{"compound": "Co2AgPd", "space_group": "P-6m2", "method": "DFT-PBE", "computed band gap [eV]": 0.0}
{"compound": "CuTi", "space_group": "P-6m2, hexagonal", "method": "DFT-PBEsol", "lattice constant a [angstrom]": 2.649, "lattice constant c [angstrom]": 4.527, "volumetric mass density [g cm⁻³]": 6.724, "average nearest-neighbor distance ⟨d_NN⟩ [angstrom]": 2.649, "closest interatomic contact involving copper [angstrom]": 2.649, "experimental value": "CuTi (amorphous): density 6.25 g/cm³"}
{"compound": "GeO₄Si", "space_group": "I-4, tetragonal", "system": "-2% [100] uniaxial strain", "method": "DFT-PBEsol", "average electron effective mass [m_0]": 0.56}
{"compound": "rhombohedral GaLaO₃", "space_group": "R-3c, rhombohedral", "system": "+0.75% [0001] uniaxial strain", "method": "PET-OMat-S (machine-learned potential)", "volume per atom [A^3/atom]": 12, "experimental value": "unstrained GaLaO3 (R-3c): volume 11.91 Å³/atom (diffraction)"}